* ZnTe [P63mc]: PBE+D3 lowest zone-center optical phonon frequency (negative if imaginary) -45.71 cm-1
* rhombohedral Al<sub>2</sub>NP [R3m, no. 160], ε<sub>biax</sub> = -1.5% in the (0001) plane: DFT (LDA) lowest zone-center optical phonon frequency (negative if imaginary) 147.9 cm-1
* orthorhombic HgBe<sub>4</sub>SSe<sub>4</sub> [Imm2, no. 44]: PET-MAD-S 1.6 (machine-learned potential) lowest zone-center optical phonon frequency (negative if imaginary) 26.87 cm-1
* Fe3Ni5 [Pmm2]: PET-OMat-S (machine-learned potential) lowest zone-center optical phonon frequency (negative if imaginary) 122.6 cm-1
* trigonal CaMg<sub>2</sub>As<sub>2</sub> [P-3m1, no. 164]: DFT-PBE lowest zone-center optical phonon frequency (negative if imaginary) 107.1 cm-1, one-third of the trace of the high-frequency dielectric tensor 9.086, directionally averaged long-wavelength refractive index 3.014
* Hf2SrBaO6 [I-42m, No. 121]: SevenNet-0 (machine-learned potential) lowest zone-center optical phonon frequency (negative if imaginary) -27.53 cm-1
* monoclinic Ga<sub>6</sub>As<sub>5</sub>Sb [Cm, no. 8]: PET-OMat-S (machine-learned potential) lowest zone-center optical phonon frequency (negative if imaginary) 42.82 cm-1
* rhombohedral In<sub>2</sub>SeS [R3m, no. 160]: DFT (LDA) lowest zone-center optical phonon frequency (negative if imaginary) 42.93 cm-1
* rock salt LiH, ε<sub>biax</sub> = -1% in the (111) plane: DFT-PBEsol lowest zone-center optical phonon frequency (negative if imaginary) 648.8 cm-1, one-third of the trace of the high-frequency dielectric tensor 4.758; vs measured: unstrained LiH (Fm-3m): electronic permittivity = 3.61
* hexagonal TaP [P6<sub>3</sub>/mmc, no. 194], at a pressure of 2.5 GPa: DFT-PBEsol lowest zone-center optical phonon frequency (negative if imaginary) 150.7 cm-1
* cubic Ni<sub>2</sub>ZnGe [Fm-3m, no. 225], at a pressure of 6 GPa: RPBE lowest zone-center optical phonon frequency (negative if imaginary) 134.2 cm-1
* HgCd3S2Se2 [P3m1], +3% biaxial strain in the (0001) plane, other dimensions held: SevenNet-l3i5+D3(BJ) (machine-learned potential) lowest zone-center optical phonon frequency (negative if imaginary) 24.88 cm-1